Computed values

r2SCAN gives MnCoSb$_2$As$_2$ (#6) (at p = 4 GPa) a total magnetic moment per atom of 0.33 μB/atom. PBEsol gives Na2O (Fm-3m) a B$_0$ of 49 GPa. Experimentally, it has a bulk modulus of 55.6 GPa (synchrotron powder X-ray diffraction in a diamond anvil cell). PBE gives hexagonal WC (#187) (+1.5% equibiaxial strain in (0001)) an a of 2.968 Å, a cell parameter along the c axis of 2.834 Å, a mass density of 15.04 g/cm3, a mean NN distance of 2.224 Å, a minimum distance from C to its nearest neighbors of 2.224 Å and a maximum distance from C to its first-shell neighbors of 2.224 Å. In experiments on unstrained WC (P-6m2), the density is 15.7 g/cm³ (pore-free). In experiments on unstrained WC (hexagonal, P-6m2), a = 2.916, c = 2.844 Å. PET-OMAD-S+D3(BJ) (machine-learned potential) gives BiSbSeTe$_2$ (#6) a Hill-averaged shear modulus G$_H$ of 19.52 GPa and an isotropic Young's modulus in the Voigt–Reuss–Hill (VRH) scheme of 50.89 GPa. optB88-vdW gives SnS$_2$ (#227) (remark: doubtful: it includes the strain energy of another functional's geometry) a heat of formation of -0.54 eV/atom. Measurements on SnS2 (P-3m1) find a formation enthalpy of -40 kcal/mol, or -0.578 eV/atom (298 K). PBEsol gives AgAl$_3$ (#194) an average DOS within approximately ±0.2 eV of the Fermi level of 0.453 states/eV per atom. PBE gives Li$_2$TiWO$_6$ (#146) (under uniaxial strain of -2.25% in the [0001] direction, other dimensions fixed) a theoretical E$_g$ of 2.90 eV. PBE gives WHfCAl (#160) a heat of formation of -0.33 eV/atom.